Calculated properties

Q: What does the RPA on formation and cohesion (on r2SCAN's orbitals) give for rock-salt CaO (space group Fm-3m)?
A: The cohesive energy by the RPA is 5.24 eV per atom and the formation energy by the RPA is -3.23 eV per atom.
When it is measured, the cohesive energy is 5.5045 eV per atom (cubic, 0 K) and the formation enthalpy is -635.1 kJ/mol (cubic, 298 K).

Q: What does the RPA on formation and cohesion (on r2SCAN's orbitals) give for trigonal NaRhTe2 (space group P-3m1)?
A: The cohesive energy by the RPA is 3.47 eV per atom and the formation energy by the RPA is -0.69 eV per atom.

Q: What does the RPA on formation and cohesion (on r2SCAN's orbitals) give for tetragonal Cr3GaN (space group P-4m2)?
A: The cohesive energy by the RPA is 3.93 eV per atom and the formation energy by the RPA is -0.258 eV per atom.

Task: estimate the the RPA on formation and cohesion (on r2SCAN's orbitals) result for monoclinic AsS2Sb2 (space group C2/m).
Answer: cohesive energy by the RPA 2.97 eV per atom and formation energy by the RPA -0.22 eV per atom

Q: What does the RPA on formation and cohesion (on r2SCAN's orbitals) give for hexagonal Li2Pd (space group P6/mmm)?
A: The cohesive energy by the RPA is 2.49 eV per atom and the formation energy by the RPA is -0.34 eV per atom.

Q: What does the RPA on formation and cohesion (on r2SCAN's orbitals) give for betaII-Li2MnO4Si?
A: The cohesive energy by the RPA is 5.06 eV per atom.

Q: What does the RPA on formation and cohesion (on r2SCAN's orbitals) give for orthorhombic BaMg2S3 (space group Immm)?
A: The cohesive energy by the RPA is 4.08 eV per atom and the formation energy by the RPA is -1.95 eV per atom.

Task: estimate the the RPA on formation and cohesion (on r2SCAN's orbitals) result for orthorhombic GeIr (space group Pnma).
Answer: cohesive energy by the RPA 5.87 eV per atom and formation energy by the RPA -0.317 eV per atom
Measurements on GeIr (Pnma) find a formation enthalpy of -66.21 kJ/mol (direct synthesis calorimetry).

Q: What does the RPA on formation and cohesion (on r2SCAN's orbitals) give for hexagonal CrGeNb (space group P-62m)?
A: The cohesive energy by the RPA is 5.12 eV per atom and the formation energy by the RPA is -0.31 eV per atom.

Task: estimate the the RPA on formation and cohesion (on r2SCAN's orbitals) result for monoclinic Ca2CuIn3 (space group Cm).
Answer: cohesive energy by the RPA 2.66 eV per atom

Q: What does the RPA on formation and cohesion (on r2SCAN's orbitals) give for YFe4Ge2 (space group P42/mnm)?
A: The cohesive energy by the RPA is 4.41 eV per atom and the formation energy by the RPA is -0.285 eV per atom.

Task: estimate the the RPA on formation and cohesion (on r2SCAN's orbitals) result for orthorhombic S2SiY3 (space group Immm).
Answer: cohesive energy by the RPA 5.66 eV per atom and formation energy by the RPA -1.86 eV per atom